| Formula | Space group | System | Theory | Remark | Result | lab value |
|---|---|---|---|---|---|---|
| tetragonal Ba1 Ni1 S2 | P4/nmm, No. 129 | uniaxial strain ε = +1% along [001] | PET-MAD-S 1.6 (machine-learned potential) | - | volume 21.8 Å³/atom | unstrained Ba1 Ni1 S2 (P4/nmm): volume 21.82 Å³/atom (diffraction) |
| orthorhombic C4 Ge1 Pb3 | Pmm2, No. 25 | - | LDA | doubtful: it includes the strain energy of another functional's geometry | formation energy 0.96 eV/atom | - |
| orthorhombic Ge1 O4 Si1 | Cmmm, No. 65 | +1.5% shear deformation between [001] and [010] | HSE06@PBE | - | computed band gap 4.63 eV | - |
| trigonal Hf2 S3 Se1 | P3m1, No. 156 | - | PBEsol | doubtful: it includes the strain energy of another functional's geometry | formation energy -1.33 eV/atom | - |
| monoclinic titanium orthosilicate | P2, No. 3 | - | HSE06 | - | computed smallest direct gap 5.341 eV | - |
| tetragonal Bi1 Ga4 Sb3 | P-4m2, No. 115 | cell parameters taken from Ga4As3Bi | PBE | - | mean distance to the nearest neighbour 2.558 Å; mean distance from the Sb site to its 4 nearest neighbours 2.552 Å | - |
| orthorhombic Ge2 Ni1 Y3 | Pnma, No. 62 | - | PBE | - | magnetic moment 0.00 μB/atom | - |
| CdZn5O6 | P3m1 | - | MACE-MPA-0 (machine-learned potential) | - | volume 13.1 Å³/atom | - |
| corundum-type dirhodium trioxide | - | +2% equibiaxial strain in (0001) | PBEsol | without LO-TO splitting | highest zone-center phonon 609 cm-1 | - |
| CuZnH3 | Pm-3m | at 3 GPa | PBE | - | volume 8.4 Å³/atom | - |
| trigonal Au1 Ga2 | P-3m1, No. 164 | - | AM05 | doubtful | mean Fermi velocity 10.79 10⁵ m/s | - |
| trigonal Al3 N1 P2 | P3m1, No. 156 | (0001) plane strained biaxially by +3%, remaining dimensions unchanged | SevenNet-l3i5+D3(BJ) (machine-learned potential) | without LO-TO splitting | highest zone-center phonon 626 cm-1 | - |
| monoclinic Co2 Ge1 Ni2 Si3 | Pm, No. 6 | +1.5% equibiaxial strain in (001) | SevenNet-0 (machine-learned potential) | - | energy relative to the unstrained cell 3.277 meV/atom; mean in-plane stress, positive in tension 2.798 GPa | - |
| trigonal C6 Si5 Sn1 | P3m1, No. 156 | uniaxial strain ε = -1% along [1-100] | PBEsol | - | hole mass (harmonic mean over directions) 0.599 m_e; energy relative to the unstrained cell 1.444 meV/atom; uniaxial stress, positive in tension -4.043 GPa | - |
| cubic BST 50/50 | Fm-3m, No. 225 | - | PBEsol | - | electron effective mass 0.56 m_e | - |
| hexagonal Al3 C4 Ti2 | P6_3/mmc, No. 194 | +1% equibiaxial strain in (11-20) | PBE | - | density of states within about 0.4 eV of the Fermi level 0.165 states/eV per atom; energy relative to the unstrained cell 2.534 meV/atom; mean in-plane stress, positive in tension 3.748 GPa | - |
| cubic perovskite calcium metastannate | Pm-3m, No. 221 | - | HSEsol | - | computed band gap 3.46 eV | CaSnO3 (orthorhombic perovskite, Pnma): band gap 4.4 eV |
| NiAg2Cu4 | I4mm | - | PET-OMat-S (machine-learned potential) | - | elastic constant C44 65.20 GPa | - |
| cubic cobalt indate | Fd-3m, No. 227 | - | r2SCAN | - | magnetic moment 0.00 μB/atom | - |
| trigonal Cd1 Cu2 O4 Sn1 | P-3m1, No. 164 | +1.2% shear deformation between [1-100] and [11-20] | PBEsol | - | mean distance to the nearest neighbour 1.898 Å; shortest distance from O to its first shell of neighbours 1.753 Å; longest distance from O to its first shell of neighbours 1.851 Å | - |
| tetragonal Ga1 N3 Sc2 | I4/mmm, No. 139 | - | SevenNet-l3i5 (machine-learned potential) | - | volume 11.1 Å³/atom | - |
| rhombohedral scandium sesquioxide | R3m, No. 160 | uniaxial strain ε = -0.5% along [1-100] | PBEsol | - | volume 12.1 Å³/atom | unstrained Sc2O3 (Ia-3): volume 11.92 Å³/atom (diffraction) |
| TiCoSi | P-62m | - | PET-OMat-S (machine-learned potential) | - | volume 13.0 Å³/atom | - |
| tetragonal Hf1 O6 Sr2 Zr1 | I4/m, No. 87 | - | PBEsol | - | lowest optical phonon at the zone centre (negative if imaginary) -79.44 cm⁻¹ | - |